DFT results

compound  symmetry  theory  result  experimental value
double perovskite Ba₂YBiO₆  -  HSE06  calculated min. direct gap 3.97 eV  -
ReSi2O3(PO4)3  P-1  r²SCAN+rVV10  calculated min. direct gap 2.68 eV  -
Cs₂GeS₃  C2/m  HSE06  calculated min. direct gap 3.65 eV  -
RbAsF₄  C2/c  HSE06  calculated min. direct gap 4.55 eV  -
CsWF₇  R3  HSE06  calculated min. direct gap 6.45 eV  -
MgNiF₆  P312  r²SCAN+U  calculated min. direct gap 2.37 eV  -
Sr4Re7O28Cl  P2  HSE06  calculated min. direct gap 4.04 eV  -
Hf3PdPt2Sn3  P3m1  HSE06  calculated min. direct gap 1.80 eV  -
Bi₂S₃  R3̄m  HSE06  calculated min. direct gap 1.34 eV  Bi2S3 (Pnma): smallest direct gap = 1.7 eV (electrodeposited film)
Y₂(CN₂)₃  C2/m  HSE06  calculated min. direct gap 3.78 eV  -
Li2CeF6  P-31m  HSE06  calculated min. direct gap 5.15 eV  -
Pb3GeBr8  R-3m  HSE06  calculated min. direct gap 2.84 eV  -
AgBiTeI2  P3m1  HSE06  calculated min. direct gap 1.09 eV  -
Ba₂H₃Cl  P3̄m1  HSE06  calculated min. direct gap 3.52 eV  -
antifluorite Li₂S  -  HSE06  calculated min. direct gap 5.40 eV  -
Rb2Ca2TeO6  C2/m  HSE06  calculated min. direct gap 4.64 eV  -
Rb2ZrO3  Cmcm  HSE06  calculated min. direct gap 5.24 eV  -
LuAgCd₂Te₄  I4̄2m  HSE06  calculated min. direct gap 2.27 eV  -
Hg₂Si₂O₅  P1  HSE06  calculated min. direct gap 4.60 eV; crystal density 5.25 g/cm^3  -
K2Ta3O4F9  P-6m2  r2SCAN  calculated min. direct gap 4.16 eV  -
Ba3FeN3  P63/m  r2SCAN  calculated min. direct gap 0.33 eV  -
defect chalcopyrite CdAl₂S₄  -  HSE06  calculated min. direct gap 4.07 eV  band gap = 3.82 eV (single crystal, 295 K, transmittance and reflectance)
LuBeF5  C2/c  r2SCAN  calculated min. direct gap 7.33 eV  -
Ga3AlSe4  P3m1  rev-vdW-DF2  calculated min. direct gap 0.89 eV  -